At the HSE06 level, Rb2NiBrCl2I (Amm2, orthorhombic) shows a calculated smallest direct gap of 2.662 eV.
At the HSE06 level, Cd2Ga2O5 (R3m, rhombohedral) (sheared by +3.6% between the [0001] and [11-20] axes) shows a calculated smallest direct gap of 1.341 eV.
According to LC-ωPBE, Bi2TaSbO8 (P2/c, monoclinic) has a calculated smallest direct gap of 9.116 eV.
At the HSE06 level, CuHgAlTe3 (Cm) shows a calculated smallest direct gap of 1.070 eV.
According to GW (G0W0@r2SCAN), Al4B2N2As3P (P1) has a calculated smallest direct gap of 1.110 eV and a median photon energy of the optical transitions of 5.961 eV.
At the DSH level, SrMgZnF6 (P312, trigonal) (+1% isotropic strain within the (0001) plane) shows a calculated smallest direct gap of 11.90 eV.
In the lab, SnS2 (P-3m1) at ambient pressure shows a smallest direct gap of 2.88 eV (optical measurement). According to LDA, 4H-tin disulfide (under 2 GPa) has a calculated smallest direct gap of 1.262 eV.
According to HSE06, YGaH6 (Fm-3m, cubic) has a calculated smallest direct gap of 4.082 eV, a modulus of rigidity (Hill average) of 21.68 GPa, a Young's modulus E in the Hill approximation of 56.33 GPa, a stiffness matrix element C11 of 110.8 GPa, a stiffness matrix element C12 of 14.66 GPa and a stiffness matrix element C44 of 11.88 GPa.
According to r2SCAN, TlRbSn2O3 (R-3m) has a calculated smallest direct gap of 1.673 eV.
At the optB88-vdW level, La2YIn3Te6 (C2/m, monoclinic) shows a calculated smallest direct gap of 0.904 eV.
At the HSE06 level, PbGeAs2 (I-42d, tetragonal) (under 1 GPa) shows a calculated smallest direct gap of 0.239 eV.
According to HSE06, Ca3Cu2Cd2P4 (P-3m1, trigonal) has a calculated smallest direct gap of 1.507 eV.
According to r2SCAN, PbMgS2 (I-42d, tetragonal) has a calculated smallest direct gap of 2.114 eV.
In the lab, GaP0.6As0.4 (alloy, F-43m) shows a smallest direct gap of 2.16 eV (polycrystal, 1e+17 carriers per cm³, 300 K, electroreflectance). According to r2SCAN, ordered GaP0.6As0.4 (C2, monoclinic) has a calculated smallest direct gap of 1.768 eV.
According to PBEsol, Li2TiF6 (P42/mnm) (+1.6% biaxial strain in the (100) plane) has a calculated smallest direct gap of 4.551 eV.
At the HSE06@PBE level, ordered HfMo0.5W0.5O5 (Pm, monoclinic) (+1% isotropic strain within the (001) plane) shows a calculated smallest direct gap of 2.822 eV.